[GGA-PBEsol] AlSr2O3H in I4mm, +3% biaxial strain in (110), no Poisson relaxation: lowest zone-center optical phonon frequency (negative if imaginary) = 108.1 cm-1, average high-frequency dielectric constant = 3.851, directionally averaged long-wavelength refractive index = 1.962
[GGA-PBEsol] Mg2K2SbP in P4mm, (1+1) SL: E_f = -0.60 eV per atom
[HSE06 hybrid DFT] Ga3Rh2RuSc3 in P-62m: DOS near E_F (about ±0.2 eV) = 0.568 states/eV per atom
[r2SCAN+D3(BJ)-ATM] calcium magnesium oxide in Pmmn, +2.4% biaxial strain in (001), no Poisson relaxation: lowest zone-center optical phonon frequency (negative if imaginary) = -75.58 cm-1, average high-frequency dielectric constant = 3.380, directionally averaged long-wavelength refractive index = 1.838
[GGA-PBEsol] KInS2 in I-4m2: hole conductivity effective mass (directional harmonic mean) = 1.129 mₑ, Hill-averaged shear modulus G_H = 15.11 GPa, E_VRH = 39.54 GPa, stiffness matrix element C11 = 83.95 GPa, stiffness matrix element C12 = 5.67 GPa
[HSE06 hybrid DFT] B2NP in R3m, +1.5% isotropic strain within the (10-10) plane: computed VBM–CBM gap = 0.87 eV
[HSE06 hybrid DFT] PdSrH4 in Immm: computed VBM–CBM gap = 2.34 eV
[SG4] SnInNi3Se2 in R-3m: DOS near E_F (about ±0.2 eV) = 0.521 states/eV per atom
[r2SCAN-L] VMoSSe3 in P3m1: DOS near E_F (about ±0.2 eV) = 0.116 states/eV per atom, spin polarization near E_F = -65.63 %, maximum site-projected spin moment = 0.997 μ_B
[optPBE-vdW] LaKO2 in P6_3/mmc: average volume per atom = 19.0 A^3/atom; vs experiment: LaKO2 (R-3m): volume = 18.49 Å³/atom (diffraction)
[HISS] SnGe2SiSe8 in P-4: average volume per atom = 28.5 A^3/atom
[GGA-PBEsol] PdNi2S4 in Cmmm: DOS near E_F (about ±0.4 eV) = 0.594 states/eV per atom, Hill-averaged shear modulus G_H = 37.89 GPa, E_VRH = 99.34 GPa, highest zone-center phonon frequency of the computed cell = 322.7 cm-1, ν_VRH = 0.311, longitudinal sound speed in the polycrystalline material = 4.974 km s⁻¹
[r2SCAN meta-GGA] wurtzite GaN in P63mc, +4.5% shear strain between [1-100] and [11-20] (remark: without LO-TO splitting): highest optical phonon frequency at Γ = 696 cm-1; vs experiment: unstrained GaN (P63mc): highest zone-centre phonon = 692 cm⁻¹ (300 K, inelastic x-ray scattering)
[PET-MAD-S 1.6 (machine-learned potential)] AlIn3SbPAs2 in Cm: Hill-averaged shear modulus G_H = 27.82 GPa, E_VRH = 71.79 GPa, ν_VRH = 0.290, empirical Vickers hardness estimate = 4.200 GPa, longitudinal sound speed in the polycrystalline material = 4.318 km s⁻¹, transverse acoustic velocity v_T in polycrystalline form = 2.346 km s⁻¹
[B1WC] MoMg3P4 in Pmn2_1, uniaxial strain ∥ [100]: -0.5%: computed direct band gap = 1.610 eV
[DD-RSH-CAM] c-boron nitride: computed VBM–CBM gap = 6.76 eV; vs experiment: band gap = 6.0 eV (cubic, uncertainty 0.5 eV, X-ray emission spectra)
[GGA-PBEsol] bixbyite indium oxide (remark: doubtful): average high-frequency dielectric constant = 4.912, directionally averaged long-wavelength refractive index = 2.216; vs experiment: electronic permittivity = 4.6 (bixbyite), refractive index = 2.1
[GGA-PBEsol] NbGe2 in Fddd (remark: without LO-TO splitting): highest optical phonon frequency at Γ = 279 cm-1
[SevenNet-0 (machine-learned potential)] Ti2AgAl3 in R-3m: stiffness matrix element C44 = 40.99 GPa, ν_VRH = 0.324, longitudinal sound speed in the polycrystalline material = 6.131 km s⁻¹, transverse acoustic velocity v_T in polycrystalline form = 3.126 km s⁻¹, θ_D from elastic constants = 408.8 K
[r2SCAN meta-GGA] 6H-silicon carbide, +1% biaxial strain in (10-10), no Poisson relaxation (remark: without LO-TO splitting): highest optical phonon frequency at Γ = 932 cm-1; vs experiment: unstrained SiC (3-layer polytype, F-43m): highest zone-centre phonon = 795 cm⁻¹ (Raman)
[r2SCAN meta-GGA] InAl2GaAsBi3 in Pm: average volume per atom = 31.1 A^3/atom
[GGA-PBEsol] Pt2YLa in Amm2: ν_VRH = 0.362, longitudinal sound speed in the polycrystalline material = 3.589 km s⁻¹, transverse acoustic velocity v_T in polycrystalline form = 1.667 km s⁻¹, θ_D from elastic constants = 196.8 K
[rVV10] lithium fluorosulfonate in C2/m, +0.75% isotropic strain within the (001) plane: average volume per atom = 12.8 A^3/atom; vs experiment: unstrained LiSO3F (C2/m): volume = 13.50 Å³/atom (diffraction)
[r2SCAN meta-GGA] Mg5AsP7 in Cm: highest zone-center phonon frequency of the computed cell = 506.2 cm-1
[r2SCAN meta-GGA] IrN2 in P21/c, +2.4% uniaxial strain along [010], other dimensions held: lowest zone-center optical phonon frequency (negative if imaginary) = 171.3 cm-1
[HSE06 hybrid DFT] Mn3Si4 in I4/mmm: average volume per atom = 10.7 A^3/atom
[r2SCAN+SOC] ZnAg2GeSeTe3 in Cm: E_f = -0.22 eV per atom
[TASK] RhNa2 in Fm-3m, P = 2 GPa (remark: doubtful: the run may have ended in a false, metastable or unconverged electronic or spin state): DOS near E_F (about ±0.2 eV) = 1.761 states/eV per atom, avg. Fermi velocity v_F = 1.423 10⁵ m/s, maximum site-projected spin moment = 0.001 μ_B
[r2SCAN meta-GGA] YKSe2 in P-3m1: D_calc = 4.026 g/cc, nearest-neighbor distance averaged over all atoms = 3.003 angstrom, a = 4.165 angstrom, unit-cell parameter c = 7.851 angstrom, ⟨d_NN⟩ (Y site, 6-fold coordination) = 2.889 angstrom
[WC] NiCo2W in P4/mmm: DOS near E_F (about ±0.2 eV) = 0.535 states/eV per atom, avg. Fermi velocity v_F = 2.341 10⁵ m/s
[HSE06 hybrid DFT] AgY2Ge in Amm2, using the Y2AgSi cell parameters: computed VBM–CBM gap = 0.00 eV
[GGA-PBEsol] Cd2SrBaO2S2 in P3m1: θ_D from elastic constants = 252.4 K